| Crystal | Space group | System | Functional | Remark | Result | experiment |
|---|---|---|---|---|---|---|
| Zr3Si3N8 | R3 | +2.4% biaxial (0001) strain at constant perpendicular cell length | PET-OMAD-S (machine-learned potential) | - | strain energy per atom 12.08 meV atom⁻¹; mean in-plane stress σ∥ (positive = tensile) 6.692 GPa | - |
| NbTaLi2O6 | R3 | uniaxially strained by -0.75% along [0001] | PBEsol | - | cell parameter a 5.149 angstrom; cell parameter along the c axis 13.69 angstrom; ρ 6.081 g/cm3; average distance from each atom to its closest neighbor 1.932 angstrom; shortest center-to-vertex distance in the Nb coordination polyhedron 1.899 angstrom; first-shell Nb bond distance (max.) 2.079 angstrom | - |
| Si7C | P-43m | -3% biaxial strain in the (001) plane | r2SCAN | - | cell volume per atom 16.6 Å3/atom | - |
| Ti3S2Se4 | P3m1 | - | PBE+D3(BJ) | - | electronic density of states near the Fermi level (within about 0.2 eV) 0.291 states/eV per atom | - |
| Zr2S2SeTe | - | sheet, +3% biaxial strain in its plane | BLYP | doubtful | valence band maximum below the vacuum level 5.08 eV | - |
| WMoO4 | Cmmm | +0.75% uniaxial strain along [010] | r2SCAN | - | theoretical band gap 0.00 eV | - |
| Sn2LaLiO6 | Fm-3m | - | PBEsol+D3(BJ) | - | electron effective mass m* 0.20 m₀ | - |
| Pt3Nb2SSe9 | P3m1 | lattice parameters set to V2Pt3SSe9 values | PBE+D3(BJ) | - | average distance from each atom to its closest neighbor 2.533 angstrom; mean bond length between the Nb site and its 6 nearest neighbours 2.602 angstrom | - |
| ordered WS0.5Se1.5 | - | nanosheet | PBE | - | hole effective mass (harmonic mean over directions) 0.441 m₀ | - |
| Ti2ZrN3 | I4/mmm | - | PBEsol | - | electronic density of states near the Fermi level (within about 0.2 eV) 0.379 states/eV per atom | - |
| ordered GeS0.5Se0.5 | R-3m | at 2 GPa | PBEsol | - | cell volume per atom 19.7 Å3/atom | - |
| AlGa7N2As6 | R3 | - | GFN1-xTB (tight binding) | without LO-TO splitting | ω_max(Γ) 438 cm⁻¹ | - |
| Mo3WSe2Te6 | P3m1 | - | rVV10 | - | cell volume per atom 25.2 Å3/atom | - |
| TiSnPb2O6 | P4mm | - | SevenNet-0 (machine-learned potential) | - | Voigt–Reuss–Hill shear modulus 30.25 GPa; Young's modulus E in the Hill approximation 77.92 GPa; relative total energy (P4/mmm phase taken as zero) -30.94 meV atom⁻¹ | - |
| CsCl-type platinum manganese | - | - | PBEsol | not the ground state | total magnetic moment per atom 2.20 μB per atom | - |
| W2NbTaO8 | Pm | uniaxially strained by +3% along [001] | LDA | - | electronic density of states near the Fermi level (within about 0.4 eV) 0.393 states/eV per atom | - |
| TaRbF3 | Pm-3m | - | r2SCAN | doubtful: a missing or small moment may come from starting with too little spin, or none | electronic density of states near the Fermi level (within about 0.4 eV) 0.982 states/eV per atom | - |
| NiMn2Fe | P4/mmm | - | PET-OMat-S (machine-learned potential) | not the ground state | cell volume per atom 10.8 Å3/atom | - |
| AgNiAl3 | P3m1 | - | revPBE | - | ΔEf -0.26 eV atom⁻¹ | - |
| Al5Co2Ru3 | P2/m | uniaxially strained by +1% along [100] | revPBE | - | electronic density of states near the Fermi level (within about 0.2 eV) 0.641 states/eV per atom | - |
| CoRhLu | Imma | under biaxial strain of +3% in the (001) plane | r2SCAN | - | theoretical band gap 0.00 eV | - |
| Sn5Zn2O7 | C2/m | - | r2SCAN | - | ΔEf -1.13 eV atom⁻¹ | - |
| AlGaCr4C2 | P-6m2 | +1% biaxial (0001) strain at constant perpendicular cell length | PBE | - | electronic density of states near the Fermi level (within about 0.2 eV) 0.888 states/eV per atom; strain energy per atom 2.941 meV atom⁻¹; mean in-plane stress σ∥ (positive = tensile) 4.086 GPa | - |
| BiSbTe3 | Immm | - | SevenNet-l3i5 (machine-learned potential) | without LO-TO splitting | ω_max(Γ) 122 cm⁻¹ | BiSbTe3 (alloy, R-3m): highest zone-centre phonon = 155.5 cm⁻¹ (Raman) |